{"compound": "PdHo2BaO5", "space_group": "#127", "lab value": "volume = 13.84 Å³/atom (diffraction)", "method": "PBEsol", "mean atomic volume [Å³/atom]": 13.5}
{"compound": "Hf2Zr2Pt3Au", "space_group": "I4mm", "method": "PBEsol", "mean atomic volume [Å³/atom]": 18.5}